| Compound | Symmetry | Case | Method | Remark | Result | measured |
|---|---|---|---|---|---|---|
| Ba₂MnO₃ | P3̄m1, No. 164 | pressure: 16 GPa | HSE06 | - | cell parameter along the c axis 8.653 Å; density 6.944 g cm⁻³; ⟨dNN⟩ 2.425 Å; shortest bond length from O to its first coordination sphere 2.270 Å; relative volume variation -12.35 % | - |
| stannite-type Cu₂HgSiTe₄ | - | uniaxial strain ε = -2% along [100] | HSE06 | - | cell parameter along the c axis 12.01 Å; density 6.411 g cm⁻³; ⟨dNN⟩ 2.587 Å; shortest bond length from Cu to its first coordination sphere 2.586 Å; largest Cu–ligand distance in the first coordination shell 2.589 Å; mean transverse strain ε_trans 0.739 % | unstrained Cu2HgSiTe4 (stannite, I-42m): density = 6.551 g/cm³ (300 K, X-ray); unstrained Cu2HgSiTe4 (tetragonal, I-42m): a = 6.092, c = 11.831 Å |
| PbSnTe₂ | P4/mmm, No. 123 | biaxially strained by -0.75% in the (001) plane | r2SCAN | - | cell parameter along the c axis 6.473 Å; density 7.267 g cm⁻³; ⟨dNN⟩ 3.203 Å; shortest bond length from Pb to its first coordination sphere 3.203 Å; largest Pb–ligand distance in the first coordination shell 3.236 Å; lattice strain perpendicular to the (001) planes 0.037 % | - |
| BaIrF6 | R-3m | +3% uniaxial strain along [11-20] | r2SCAN | - | cell parameter along the c axis 7.224 Å; density 6.188 g cm⁻³; ⟨dNN⟩ 2.052 Å; shortest bond length from Ir to its first coordination sphere 1.953 Å; largest Ir–ligand distance in the first coordination shell 1.958 Å; mean transverse strain ε_trans -0.793 % | - |
| BiGe₂Sc₃Te₈ | Pm, No. 6 | uniaxial strain ε = +1.5% along [010] | r2SCAN+rVV10 | doubtful: two programs disagree under rev-vdW-DF2 | cell parameter along the c axis 14.42 Å | - |
| AgAl₃Pr | I4mm, No. 107 | - | PBEsol | doubtful | cell parameter along the c axis 11.06 Å | - |
| rutile tin dioxide | P4₂/mnm, No. 136 | biaxially strained by +1.5% in the (100) plane | HSE06 | - | cell parameter along the c axis 3.236 Å; density 6.868 g cm⁻³; ⟨dNN⟩ 2.059 Å; shortest bond length from Sn to its first coordination sphere 2.059 Å; largest Sn–ligand distance in the first coordination shell 2.074 Å; lattice strain perpendicular to the (100) planes -1.891 % | unstrained SnO2 (cassiterite, P42/mnm): density = 6.99 g/cm³ (pure material); unstrained SnO2 (rutile, P42/mnm): a = 4.738, c = 3.188 Å (299 K, X-ray diffraction) |
| Cl₆CsHgTl | P312, No. 149 | uniaxial strain ε = +2% along [112̄0] | HSE06 | - | cell parameter along the c axis 7.731 Å; density 3.874 g cm⁻³; ⟨dNN⟩ 2.707 Å; shortest bond length from Hg to its first coordination sphere 2.642 Å; largest Hg–ligand distance in the first coordination shell 2.764 Å; mean transverse strain ε_trans -0.909 % | - |
| CaSb | P6₃/mmc, No. 194 | biaxially strained by +3% in the (0001) plane | r2SCAN | doubtful: the k-mesh, or the interpolation on it, may be too coarse | cell parameter along the c axis 6.424 Å; density 3.967 g cm⁻³; ⟨dNN⟩ 3.241 Å; shortest bond length from Ca to its first coordination sphere 3.271 Å; largest Ca–ligand distance in the first coordination shell 3.271 Å; lattice strain perpendicular to the (0001) planes -2.144 % | - |
| Au₂P₂Sn | P3̄m1, No. 164 | - | r2SCAN | doubtful | cell parameter along the c axis 7.264 Å | - |
| Ni3Au4 | I4/mmm | - | PBEsol | doubtful | cell parameter along the c axis 24.46 Å; largest Au–ligand distance in the first coordination shell 2.962 Å | - |
| CeIr3 | R-3m | -1.6% uniaxial strain along [11-20] | r2SCAN | doubtful: the cells may differ in a second way, such as a distortion that only some of them made, so their differences needn't come from the stated change | cell parameter along the c axis 26.49 Å; ⟨dNN⟩ 2.706 Å; shortest bond length from Ir to its first coordination sphere 2.588 Å; largest Ir–ligand distance in the first coordination shell 3.577 Å | unstrained CeIr3 (rhombohedral PuNi3 type, R-3m): a = 5.295, c = 26.219 Å (hexagonal setting, diffraction) |
| Au₂InSb | P4/mmm, No. 123 | uniaxial strain ε = -0.5% along [100] | r2SCAN | - | cell parameter along the c axis 5.724 Å; density 11.38 g cm⁻³; ⟨dNN⟩ 2.835 Å; shortest bond length from Au to its first coordination sphere 2.835 Å; largest Au–ligand distance in the first coordination shell 2.862 Å; mean transverse strain ε_trans 0.209 % | - |
| BaZnO₂ (barium zincate) | P3₁21, No. 152 | biaxially strained by -1.6% in the (101̄0) plane | HSE06 | - | cell parameter along the c axis 6.624 Å; density 5.866 g cm⁻³; ⟨dNN⟩ 2.102 Å; shortest bond length from Zn to its first coordination sphere 1.924 Å; largest Zn–ligand distance in the first coordination shell 2.030 Å; lattice strain perpendicular to the (101̄0) planes 1.630 % | unstrained BaZnO2 (hexagonal, distorted low-quartz type, P3121): c = 6.707 Å |
| F₈HfSn₂ | C2/m, No. 12 | - | rev-vdW-DF2 | doubtful | cell parameter along the c axis 5.059 Å | - |
| K2UO4 | I4/mmm | +2% biaxial strain in the (100) plane | r2SCAN | - | cell parameter along the c axis 13.46 Å; density 4.911 g cm⁻³; ⟨dNN⟩ 2.247 Å; shortest bond length from O to its first coordination sphere 1.929 Å; largest O–ligand distance in the first coordination shell 2.214 Å; lattice strain perpendicular to the (100) planes -0.604 % | unstrained K2UO4 (K2NiF4 type, I4/mmm): a = 4.332, c = 13.138 Å |